{"compound": "O6 P1 Sr1 V1", "space_group": "#5", "method": "r²SCAN", "cell volume per atom [A^3/atom]": 13.3, "measured": "O6 P1 Sr1 V1 (P21/c): volume = 12.65 Å³/atom (diffraction)"}